formula, space group, functional, atomic volume [A^3/atom], expt.
orthorhombic Nd2Rh3Ge5, "Ibam, #72", GGA-PBE, 18.7, Nd2Rh3Ge5 (C2/c): volume 18.14 Å³/atom (diffraction)
monoclinic Ba2Lu2ZrO7, "C2/m, #12", HSE, 15.0, -